At the G₀W₀@HSE06 with spin-orbit coupling level, spinel CdCr₂S₄ (on the r2SCAN structure) shows a computed bandgap energy of 2.5 eV. Experiment gives it an optical gap of 1.57 eV (spinel, absorption edge).

At the PBE0 level, α-O₆SrTa₂ shows a computed lowest direct bandgap of 5.59 eV. As measured, it has a band gap of 4.4 eV (orthorhombic).

At the LAK level, MnO₃Si clinopyroxene shows an atomic volume of 12 Å^3/atom. As measured, MnO3Si (P21/c) has a volume of 11.39 Å³/atom (diffraction).

According to r2SCAN0, Ca(OH)2 [P-3m1] (remark: the highest polar mode's) has a zone-center TO phonon frequency of 3925 cm⁻¹.

According to HSE06+D3, marcasite-type RuSb₂ has a T_Debye of 400 K. In the lab, RuSb2 (Pnnm) shows a Debye temperature of 359 K (single crystal, calorimetric, specific heat).

According to DFT (PBEsol), green phase BaCuO₅Tm₂ (remark: in its own antiferromagnetic order; 4f moments left out) has a net spin moment of 0.0 μB per atom.

According to r2SCANh, Fe2SiO4 [Pnma] has a computed lowest direct bandgap of 2.07 eV.

According to rVV10, dhcp La [P63/mmc] has a shear modulus (isotropic average) of 15.9 GPa, an aggregate Young's modulus of 40.2 GPa, a Poisson's ratio of a randomly oriented polycrystal of 0.261, an elastic stiffness constant C11 of 50.6 GPa, an elastic stiffness constant C12 of 20.3 GPa and an elastic stiffness constant C13 of 13.5 GPa. Measurements on La (P63/mmc) find a shear modulus of 14.3 GPa (4-layer polytype, CRC handbook value), a Young's modulus of 39 GPa (298 K) and a Poisson's ratio of 0.288 (A3 (hexagonal)).

At the r2SCAN+rVV10 level, hcp Ru [P63/mmc] shows a shear modulus (isotropic average) of 215 GPa, an aggregate Young's modulus of 536 GPa, a Poisson's ratio of a randomly oriented polycrystal of 0.245, an elastic stiffness constant C11 of 630 GPa, an elastic stiffness constant C12 of 207 GPa and an elastic stiffness constant C13 of 193 GPa. When Ru (P63/mmc) is measured, the shear modulus is 173 GPa (hcp, 298 K, annealed), the Young's modulus is 430 GPa, the Poisson's ratio is 0.251 (hcp), the C11 is 563 GPa (hcp, 300 K), the C12 is 188 GPa (hcp, 300 K) and the C13 is 167.9 GPa (hcp, single crystal, 173 K).

According to BLYP, half-Heusler HfPdSn has a cell length a of 6.459 Å. As measured, it has a = 6.299 Å (diffraction).

At the hybrid DFT (HSE06) level, Cs2HfF6 [P-3m1] (remark: the highest polar mode's) shows a zone-center TO phonon frequency of 465 cm⁻¹.

At the DFT (LDA) level, BiPS4 [Ibca] shows a formation energy per atom of -0.3 eV/atom.

At the B3LYP level, CdSe₄SnTl₂ [No. 121] (on the r2SCAN+rVV10 structure) shows a computed bandgap energy of 1.6 eV. Experimentally, CdSe4SnTl2 (I-42m) has a band gap of 1.39 eV (optical).

According to BLYP, CeSi [No. 62] has a spin moment at the Ce site of 0.80 Bohr magnetons.

At the RPBE level, Nd3Te4 [I-43d] shows an atomic volume of 32 Å^3/atom. As measured, it has a volume of 29.95 Å³/atom (diffraction).

At the r2SCAN0 level, NaTl-type InLi shows a T_Debye of 308 K.

According to DFT (PBEsol), L12 LaPd₃ has a formation energy per atom of -0.8 eV/atom.

According to hybrid DFT (HSE06), B2 FeTi has a net spin moment of 0.3 μB per atom.

At the hybrid DFT (HSE06) level, Ca₃LiO₆Os [No. 167] shows a cell length a of 9.264 Å and a c-axis length of 10.736 Å. Measurements on it find a = 9.274, c = 10.78 Å (290 K, diffraction).

According to RPBE, Reuss's bound, as under hydrostatic pressure, α-AlBO₄Pb has a bulk modulus of 56 GPa.

At the MS2 level, Ag₂Sc [No. 139] shows a formation energy per atom of -0.3 eV/atom.

According to revTPSS, Bi12GeO20 [I23] has a bulk modulus of 59 GPa. In experiments on it, the bulk modulus is 63.3 GPa.

At the PBE+D3 level, bismuthinite (Bi₂S₃) [No. 62] shows an ω_max(Γ) with LO-TO splitting of 291 cm⁻¹.

At the DD-r2SCANH with spin-orbit coupling level, chalcopyrite CdGeP2 [I-42d] (on the r2SCAN structure) shows a computed bandgap energy of 1.7 eV. When it is measured, the band gap is 1.8 eV.

At the revPBE+D3 level, Bi-I shows a shear modulus (isotropic average) of 21.5 GPa, an aggregate Young's modulus of 55.3 GPa, a Poisson's ratio of a randomly oriented polycrystal of 0.286, an elastic stiffness constant C11 of 87.4 GPa, an elastic stiffness constant C12 of 24.7 GPa and an elastic stiffness constant C13 of 31.0 GPa. In the lab, it shows a shear modulus of 12 GPa, a Young's modulus of 31.7 GPa (in tension), a Poisson's ratio of 0.33 (α-As type), a C11 of 63.5 GPa (single crystal, 301 K, adiabatic), a C12 of 24.9 GPa (single crystal, 295 K) and a C13 of 24.5 GPa (single crystal, 300 K).

According to hybrid DFT (HSE06), GeLi₂Zn [No. 216] has a computed lowest direct bandgap of 1.25 eV.

At the optB86b-vdW level, Al₂₀LaTi₂ [No. 227] shows a formation energy per atom of -0.3 eV/atom.

At the vdW-DF3-opt2 level, K₂O₄S [No. 62] shows an elastic stiffness constant C33 of 63.8 GPa, an elastic stiffness constant C44 of 14.0 GPa and an elastic stiffness constant C66 of 21.7 GPa.

At the r2SCANh level, BKO₂ [No. 167] shows an atomic volume of 14 Å^3/atom. As measured, it has a volume of 14.37 Å³/atom (diffraction).

According to DFT (PBEsol), Cl₃V [No. 148] has a cell length a of 5.911 Å and a c-axis length of 18.275 Å. Experimentally, Cl3V (R-3) has a = 6.045, c = 17.45 Å (hexagonal, 298 K).

At the hybrid DFT (HSE06) level, filled skutterudite CeFe₄P₁₂ shows a computed bandgap energy of 0.0 eV. Experimentally, it has a band gap of 0.1 eV (filled skutterudite, NMR).

At the HSE06+D3 level, B2 TiNi [Pm-3m] shows a net spin moment of 1.0 μB per atom.